Calculated properties

Compound; Symmetry; Case; Theory; Remark; Result; observed
Hf5RhSb2; #140; (101)-oriented surface, film 12.2 angstroms in thickness; r2SCAN+SOC; doubtful: it includes the strain energy of another functional's geometry; surface energy 1.59 J/m2; -
BaPt2Cu2Au; Cccm; -; PET-OMAD-S (machine-learned potential); -; formation energy per atom -0.29 eV/atom; -
ZrTi5C6; #12; (010)-oriented surface, film 9.3 angstroms in thickness; HISS; -; work function φ 4.04 eV; -
SrIr2Si2; #139; (100)-oriented surface, film 8.2 angstroms in thickness; DFT (PBEsol); -; surface energy 1.78 J/m2; -
USb2O6; #12; freestanding sheet, 2-layer slab; rVV10; doubtful; electron effective mass 5.15 m_e; -
Sr2Ni3; #164; (10-10)-oriented surface, film 10.5 angstroms in thickness; hybrid DFT (HSE06); doubtful: it includes the strain energy of another functional's geometry; surface energy 1.03 J/m2; -
CsSnBi; #186; -; DFT (PBEsol); doubtful; static dielectric constant 25.5; -
TiV2WN2; #44; (010)-oriented surface, film 6.3 angstroms in thickness; r2SCAN+SOC; -; density of states within about 0.2 eV of the Fermi energy 0.776 states/eV per atom; -
Pt4S3Se5; -; sheet; DFT (r2SCAN); doubtful; electron affinity (EA) 4.20 eV; -
ZrMnGe; #139; -; DFT (PBEsol); -; "S-wave velocity of the polycrystalline material 3.372 km/s; Debye temperature from elastic wave velocities 444.3 K"; -
Ni2AuIn; #119; (100)-oriented surface, film 3.8 angstroms in thickness; DFT-LDA; -; "density of states within about 0.2 eV of the Fermi energy 1.310 states/eV per atom; spin polarization around the Fermi energy -53.75 %; largest single-site spin moment (m_max) 0.363 μ_B"; -
ScVO4; #15; In dopant on a vanadium site (In_V), 1 out of 4; LDA+U; doubtful; theoretical largest eigenvalue gap in the neighborhood of the Fermi level 2.095 eV; undoped ScVO4 (I41/amd): optical gap 3.49 eV (77 K, lowest band of the luminescence excitation spectrum)
In2GeTe; #122; (110)-oriented surface, film 9.0 angstroms in thickness; HISS; -; electron affinity (EA) 3.64 eV; -
Ba2CoB2O6; #12; (100)-oriented surface, film 12.5 angstroms in thickness; hybrid DFT (HSE06); not the ground state; ionisation energy 4.62 eV; -
Be12W; #139; neutral W monovacancy (VW), 52 atoms per supercell; OFR2; -; density of states within about 0.4 eV of the Fermi energy 0.166 states/eV per atom; -
Ti3Rh6Sn2Ge; #71; -; hybrid DFT (HSE06); -; formation energy per atom -1.00 eV/atom; -
Pd2AgSn; #123; neutral interstitial Pd (Pd_i), 32-atom cell, chemical potentials of the pure elements; DFT (PBEsol); -; formation enthalpy 2.86 eV; -
MgLa2Zn4Si3; #115; Ni dopant on a Zn site (NiZn) (site 3 of 3), with 12.5% nickel; DFT (r2SCAN); doubtful; density of states within about 0.4 eV of the Fermi energy 0.239 states/eV per atom; -
IrNi3; #123; -; DFT (r2SCAN); -; "density of states within about 0.2 eV of the Fermi energy 1.239 states/eV per atom; mean Fermi velocity ⟨vF⟩ 2.929 10⁵ m/s; spin polarization around the Fermi energy -46.05 %; largest single-site spin moment (m_max) 0.814 μ_B"; -
ZnSiO3; Pnma; neutral Si vacancy, 40-atom cell, from the pure elements; r2SCAN+D3(BJ); doubtful: the cells may differ in a second way, such as a distortion that only some of them made, so their differences needn't come from the stated change; formation enthalpy 13.18 eV; -
KCuBi2S4; P21; Ag substituting for Cu, 1 in 4; DFT (r2SCAN); -; "unit-cell edge length a 4.051 Å; lattice parameter b 14.51 Å; lattice parameter c 7.203 Å; doped-site bond distance d_avg, averaged over the 4 nearest neighbours 2.585 Å; volumetric strain based on volume per atom 2.064 %"; -
φ-AgIn2; #140; Mo dopant on an In site (MoIn), 1 out of 16; hybrid DFT (HSE06); doubtful; substitutional energy 2.33 eV; -
rock-salt InTe; -; Zr dopant on an In site (ZrIn), 1 out of 16; DFT (PBEsol); -; substitutional energy -0.88 eV; -
YSi3; I4/mmm; Mn substituting for Y (17-fold site), 1 in 8; DFT (r2SCAN); -; substitutional energy 2.78 eV; -
Pb7Se3Te4; P1; neutral Te vacancy (site 1 of 4), 42-atom cell, from the pure elements; DFT (PBEsol); doubtful: it relaxed to a cell whose proportions differ from the given one's by over 8%; formation enthalpy 2.04 eV; -
CaNi2Ga; P63/mmc; -; r2SCAN+rVV10; -; density of states within about 0.2 eV of the Fermi energy 0.597 states/eV per atom; -
ScInGa2O6; #44; -; MACE-MPA-0 (machine-learned potential); -; formation energy per atom -2.35 eV/atom; -
TiMo7; #123; vanadium dopant on a Mo site (site 2 of 4), 1 out of 28; BEEF-vdW; -; density of states within about 0.4 eV of the Fermi energy 0.609 states/eV per atom; -
rutile SnO2; -; Ta dopant on a Sn site (TaSn), 1 out of 8; PET-MAD-S 1.6+D3(BJ) (machine-learned potential); -; substitutional energy -3.67 eV; -
fluorite-type PtIn2; -; -; DFT (PBEsol); -; density of states within about 0.4 eV of the Fermi energy 0.385 states/eV per atom; -
Cr2NbMoN4; #156; (11-20)-oriented surface, film 4.2 angstroms in thickness; DFT (r2SCAN); -; work function φ 3.96 eV; -
CdSnAsSb; #160; Zn dopant on a Cd site (ZnCd), 1 out of 7; DFT (r2SCAN); -; "unit-cell edge length a 4.447 Å; lattice parameter c 21.82 Å; doped-site bond distance d_avg, averaged over the 4 nearest neighbours 2.566 Å; volumetric strain based on volume per atom -1.671 %"; -